{"compound": "tetragonal Ir2SrP2", "space_group": "I4/mmm", "system": "ε_[110] = +3%, uniaxial", "method": "PBEsol", "V/N [Å³/atom]": 18.4}
{"compound": "triclinic C4H20B4Cl2P2O6", "space_group": "P-1", "method": "rVV10", "calculated E_g^dir [eV]": 3.819}
{"compound": "tetragonal PdFeP", "space_group": "P4/nmm", "method": "PET-OMat-S (machine-learned potential)", "formation energy per atom [eV per atom]": -0.55}
{"compound": "monoclinic TaNO", "space_group": "C2/m", "system": "+0.8% equibiaxial strain in (100)", "method": "PBEsol", "V/N [Å³/atom]": 13.5, "experiment": "unstrained TaNO (C2/m): volume 13.51 Å³/atom (diffraction)"}